Calculated properties

Ti$_3$VAl$_2$C$_2$ [#156], Hf-for-Ti substitution (Hf$_{Ti}$) (site 3 of 3), 1/12 substitution | DFT-PBEsol | substitutional energy 0.36 eV
cubic perovskite strontium zirconium trioxide | DFT-PBE | V/N 14.5 Å3/atom; vs experimental value: SrZrO3 (Pnma): volume = 13.79 Å³/atom (diffraction)
rock-salt aluminium nitride (001), film 10.1 angstroms in thickness | DFT-PBEsol | specific surface energy 1.55 J/m^2
In$_4$Ga$_2$As$_3$Sb$_3$ [#5] | rSCAN (remark: doubtful: so small a gap may close between the k-points) | computed VBM–CBM gap 0.09 eV
Sn$_4$Se$_7$S [#156] | r2SCAN+rVV10 | conduction-band effective mass 0.59 mₑ
Hg2TeSe [P-4m2] | PBE+D3(BJ) | V/N 32.4 Å3/atom
CuAl$_7$ [#12], neutral Al vacancy (V$_{Al}$) (site 3 of 4), supercell size: 24 atoms | DFT-r2SCAN | average DOS within approximately ±0.4 eV of the Fermi level 0.389 states/eV per atom
TiP$_2$S$_6$ [#43], neutral S vacancy (V$_{S}$) (site 2 of 3), supercell size: 36 atoms | DFT-r2SCAN | maximum host-atom displacement 0.344 angstrom